DFT results

| Compound | Symmetry | System | Theory | Remark | Result | experiment |
|---|---|---|---|---|---|---|
| MoCrW4N6 | P1, triclinic | - | PET-OMat-S (machine-learned potential) | - | bulk modulus B0 347 GPa | - |
| GeSi11 | P-4m2, tetragonal | - | GGA-PBEsol | - | Hill-averaged shear modulus GH 60.54 GPa; aggregate Young's modulus Y (VRH) 148.2 GPa; C11 178.3 GPa; C12 32.22 GPa | - |
| B20 cobalt monosilicide | P2_13, cubic | (001) surface, 4.4 Å thick layer | RPBE | - | work function Φ 4.51 eV | CoSi (P213): work function = 4.87 eV (polycrystal) |
| ZnMgTe2 | P-4m2, tetragonal | substitutional antimony impurity at the tellurium site, 12.5% Sb doping | GGA-PBEsol | - | calculated maximum gap around the Fermi energy 0.982 eV; calculated HOMO-LUMO gap 0.000 eV | - |
| Zn2MgO3 | Cmc2_1, orthorhombic | substitutional nitrogen impurity at the oxygen site (next to 2 Mg and 2 Zn), 5.56% N doping | GGA-PBEsol | - | calculated maximum gap around the Fermi energy 1.135 eV; calculated HOMO-LUMO gap 0.085 eV | Zn2MgO3 (alloy, P63mc): band gap = 3.99 eV (film, optical transmission) |
| W2Mo2Te5SSe2 | Cm | As substituting for Te (site 4 of 5), 1 in 10 | SevenNet-l3i5 (machine-learned potential) | doubtful: it includes the strain energy of another functional's geometry | substitution energy 0.06 eV | - |
| elemental tantalum | - | thin film exposing the (111) face, ~10 Å thick, outermost Ta replaced by Au | DFT-LDA | - | work function Φ 4.95 eV | - |
| Sn2TaHfS8 | P2/m, monoclinic | 2D sheet, 2L | rev-vdW-DF2 | - | calculated band-gap energy 0.00 eV | - |